Computed values

## Ti₃Nb₂V₂N₇ (R3m, No. 160), under an applied pressure of 20 GPa
AM05 results
mean density of states in a window of roughly ±0.4 eV centred on EF: 0.530 states/eV per atom

## C₄₈H₂₀Cl₄ (P-1, No. 2)
r2SCAN+D3(BJ) results
length of lattice vector b: 14.01 Å
lattice parameter c: 14.70 Å
theoretical density: 1.643 g cm⁻³
average nearest-neighbor distance: 1.241 Å
shortest H–X distance (X in the first shell): 1.075 Å
longest H–X distance (X = first-shell neighbor): 1.084 Å
observed: a = 4.074, b = 14.151, c = 14.771 Å (single crystal, 200 K, single-crystal X-ray diffraction, on the paper's own axes)

## Si2CN4 (Aea2), -3% biaxial strain in the (010) plane
DD-r2SCANH results
computed energy gap: 7.2 eV

## pyrochlore Bi2Sn2O7 (Fd-3m)
TASK results
median optical transition energy E_med: 7.602 eV

## HgWO4 (I41/a)
mBJ results
remark: doubtful
orientationally averaged effective hole mass (harmonic average): 2.801 m_0

## C12H30I4N2 (C2/m), at 1.5 GPa
hybrid DFT (HSE06) results
me*: 2.01 m_0

## Y₃Os₂Au (P4/mmm, No. 123)
hybrid DFT (HSE06) results
volume: 21 Å³/atom

## ZrB₂C (R-3m, No. 166), in the unit cell of UB₂C
DFT (PBEsol) results
lowest zone-center optical phonon frequency (negative if imaginary): -87.64 cm^-1

## Ca₂VO₄ (I4/mmm, No. 139)
DFT (r2SCAN) results
volume: 12 Å³/atom

## CrSi₂ (P4/mmm, No. 123)
HSEsol results
remark: not the ground state
mean density of states in a window of roughly ±0.2 eV centred on EF: 0.170 states/eV per atom
near-EF spin polarization: -69.28 %
largest local magnetic moment (spin contribution): 2.057 μ_B

## Cs2CuRhF6 (Fm-3m)
DD-r2SCANH results
energy at which optical absorption first reaches 10 per micrometre: 3.090 eV
reflectance (589 nm): 15.83 %
index of refraction at 589 nm: 2.322
optical constant k at λ = 589 nm: 0.000
index of refraction at 193 nm: 1.550
optical constant k at λ = 193 nm: 0.025

## CsCl-type FeRh
DFT (r2SCAN) results
computed energy gap: 0.0 eV

## Zn₅HgSSe₅ (R3, No. 146)
Stillinger-Weber (force field) results
shear modulus (VRH average): 29.12 GPa
polycrystalline Young's modulus (Hill): 77.09 GPa
second-order elastic constant C11: 112.4 GPa
second-order elastic constant C12: 54.00 GPa
second-order elastic constant C13: 50.70 GPa
second-order elastic constant C33: 120.9 GPa

## Xe (Fm-3m, No. 225)
HSE06+BSE results
remark: doubtful: the result may owe much to the strain of another method's geometry
binding energy of the lowest zero-momentum exciton: 1.528 eV
photon energy of the first optically allowed exciton resonance: 5.854 eV
n_BSE(589 nm): 1.596
observed: Xe (solid, Fm-3m): exciton binding energy 1 eV (Γ(3/2) exciton series, VUV absorption exciton series), refractive index 1.49 (at 488 nm, 60 K)

## ScSeS (P-1, No. 2)
hybrid DFT (HSE06) results
volume: 21 Å³/atom

## FeNi₄Zn₃ (P4/mmm, No. 123)
PBEsol+SOC results
computed energy gap: 0.0 eV

## MnPtNi2N (P4/mmm), spins parallel
DFT (r2SCAN) results
mean density of states in a window of roughly ±0.4 eV centred on EF: 0.650 states/eV per atom
near-EF spin polarization: -29.36 %
largest local magnetic moment (spin contribution): 3.661 μ_B

## Zr₂C₃ (Cmcm, No. 63), in the unit cell of Zr₂B₃
optB86b-vdW results
mean density of states in a window of roughly ±0.2 eV centred on EF: 0.283 states/eV per atom

## anti-CdI2-type Ta₂C, [1-100]–[0001] shear strain: +3.38%
hybrid DFT (HSE06) results
average Fermi velocity: 5.168 10⁵ m/s

## Sc₄PtCu₂Ga (R-3m, No. 166)
DFT (PBEsol) results
lowest zone-center optical phonon frequency (negative if imaginary): 63.05 cm^-1

## 2H-SrNiO₃, under an applied pressure of 9 GPa
DFT (PBEsol) results
remark: doubtful: two programs disagree under PBEsol
reflectance (589 nm): 41.10 %
index of refraction at 589 nm: 3.924
optical constant k at λ = 589 nm: 1.550
optical constant k at λ = 193 nm: 1.113

## LuNbO₄ (I4₁/amd, No. 141)
DD-r2SCANH results
computed lowest direct bandgap: 6.626 eV

## ScO₂ (P4₂/mnm, No. 136)
DFT-LDA results
ΔHf: -2.9 eV per atom

## CaSiP2O8 (C2/c), -2.4% uniaxial strain along [001]
hybrid DFT (HSE06) results
computed lowest direct bandgap: 8.010 eV